With r²SCAN, we obtain for tetragonal CuNi3Sc2Si4 (space group P-4m2, No. 115) an atomic volume of 13.9 Å3/atom. With r²SCAN, we obtain for rhombohedral LuNaO2 (space group R-3m, No. 166) an atomic volume of 13.1 Å3/atom. With PBE, we obtain for scheelite-type RuKO4 an atomic volume of 18.1 Å3/atom. In the lab, it shows a volume of 17.03 Å³/atom (diffraction). Calculations on trigonal BaSi2O5 (space group P-3, No. 147) with r2SCAN+rVV10 yield an atomic volume of 13.8 Å3/atom. Experiment gives BaSi2O5 (Pnma) a volume of 15.05 Å³/atom (diffraction). Calculations on orthorhombic SrCsCl3 (space group Cmcm, No. 63) with r²SCAN yield an atomic volume of 34.5 Å3/atom. With r²SCAN, we obtain for orthorhombic Al2MgLa (space group Cmcm, No. 63) an atomic volume of 24.8 Å3/atom. Calculations on tetragonal LiCsSO4 (space group P4/nbm, No. 125) with r²SCAN yield an atomic volume of 18.0 Å3/atom. In the lab, LiCsSO4 (Pnma) shows a volume of 16.25 Å³/atom (diffraction). With r2SCAN+U, we obtain for CaSc2O4 (space group Fd-3m) an atomic volume of 13.3 Å3/atom. Measurements on CaSc2O4 (Pnma) find a volume of 12.20 Å³/atom (diffraction). With r2SCAN+U+rVV10, we obtain for monoclinic CrCl2 (space group P2_1/m, No. 11) an atomic volume of 23.4 Å3/atom. Experimentally, CrCl2 (Pnnm) has a volume of 22.88 Å³/atom (diffraction). With PBEsol, we obtain for NaBa2O (space group Cmme) an atomic volume of 42.3 Å3/atom. With r2SCAN+U, we obtain for monoclinic Mn2LiCl6 (space group C2/c, No. 15) an atomic volume of 21.0 Å3/atom. With r²SCAN, we obtain for YbMgAg (space group Pnma) an atomic volume of 23.9 Å3/atom. Calculations on monoclinic LaNI (space group C2/m, No. 12) with r2SCAN+rVV10 yield an atomic volume of 26.5 Å3/atom. Calculations on tetragonal PtRb2I4 (space group P4/mmm, No. 123) with HSE06 yield an atomic volume of 47.6 Å3/atom. With r²SCAN, we obtain for orthorhombic Co3Mn (space group Pmmn, No. 59) an atomic volume of 11.6 Å3/atom. Calculations on monoclinic PSBr7 (space group C2/m, No. 12) with r2SCAN+D4 yield an atomic volume of 38.7 Å3/atom. Calculations on NiAs-type MoN (space group P63/mmc) with PBE yield an atomic volume of 10.1 Å3/atom. As measured, MoN (P63mc) has a volume of 10.01 Å³/atom (diffraction). With PBE, we obtain for KBH4 (space group P42/nmc) an atomic volume of 12.6 Å3/atom. In the lab, it shows a volume of 12.01 Å³/atom (diffraction). Calculations on orthorhombic CrB3C (space group Pmn2_1, No. 31) with r²SCAN yield an atomic volume of 7.1 Å3/atom. With r²SCAN, we obtain for orthorhombic NiHf5TmGe2 (space group Amm2, No. 38) an atomic volume of 19.6 Å3/atom. With r²SCAN, we obtain for LaMgSi (space group P4/nmm) an atomic volume of 24.4 Å3/atom. Calculations on monoclinic IrNiCa2O6 (space group P2_1/c, No. 14) with r²SCAN yield an atomic volume of 11.2 Å3/atom. Calculations on tetragonal V2MgH6 (space group I4/mmm, No. 139) with r²SCAN yield an atomic volume of 7.1 Å3/atom. Calculations on BaEr2NiO5 (space group Immm) with r2SCAN+U yield an atomic volume of 13.3 Å3/atom. Experimentally, BaEr2NiO5 (Immm) has a volume of 13.44 Å³/atom (diffraction). With r²SCAN, we obtain for tetragonal CdLi2GeSe4 (space group I-42m, No. 121) an atomic volume of 24.5 Å3/atom. With r²SCAN, we obtain for orthorhombic In5ZnCo2 (space group Pnnm, No. 58) an atomic volume of 19.6 Å3/atom. With PBE, we obtain for KBF4 (space group F-43m) an atomic volume of 16.9 Å3/atom. In experiments on KBF4 (Pnma), the volume is 13.90 Å³/atom (diffraction). Calculations on monoclinic Co2AsO4Cl (space group P2_1/m, No. 11) with r²SCAN yield an atomic volume of 13.9 Å3/atom. As measured, it has a volume of 13.98 Å³/atom (diffraction). With r2SCAN+U, we obtain for cubic MoGaCs2F6 (space group Fm-3m, No. 225) an atomic volume of 19.3 Å3/atom. With r2SCAN+rVV10, we obtain for cubic WAgCs2Br6 (space group Fm-3m, No. 225) an atomic volume of 31.6 Å3/atom. With r2SCAN+rVV10, we obtain for Co2(TeO3)Cl2 (space group P21/m) an atomic volume of 16.3 Å3/atom. With vdW-DF-cx, we obtain for TlRhSnBr6 (space group C2) an atomic volume of 28.6 Å3/atom.